Computed values

[r²SCAN+rVV10] TlGeF3 [P1]: density = 5.75 g/cm³, energy above competing phases = 111 meV/atom, cohesive energy = 3.95 eV/atom
[r²SCAN+U] Ca₅CuO₆ [#12]: density = 3.81 g/cm³, energy above competing phases = 79 meV/atom
[HSE] Y₄O₄S₃ [#8]: calculated band gap = 3.43 eV
[r²SCAN+rVV10] MgAl₂Te₄ [#82], metal: Mg: reduction limit against Mg = 0.57 V, capacity for Mg of the first step of reduction = 273 mAh/g, oxidation limit against Mg = 1.08 V, capacity for Mg of the first step of oxidation = 91 mAh/g
[r²SCAN] (114)-oriented ThAgSn₂ surface [#139]: surface energy = 0.96 J/m2
[G0W0 with spin-orbit coupling] Ga₃AlP₄ [#121]: calculated band gap = 2.43 eV
[r²SCAN+rVV10] N₃SO₂F [#19]: calculated least direct gap = 4.79 eV
[HSE] Ga₃AlN₄ [#31]: calculated least direct gap = 3.82 eV, calculated band gap with spin-orbit coupling = 3.81 eV; vs experiment: Al0.25Ga0.75N (alloy): optical gap = 4.2 eV (film, nanostructure, 10 K, approximate absorption edge, waveguide layer in GaN quantum dot heterostructure, photoluminescence excitation); Ga3AlN4 (alloy, P63mc): band gap = 3.95 eV (film, 106 nm, 300 K, spectroscopic ellipsometry)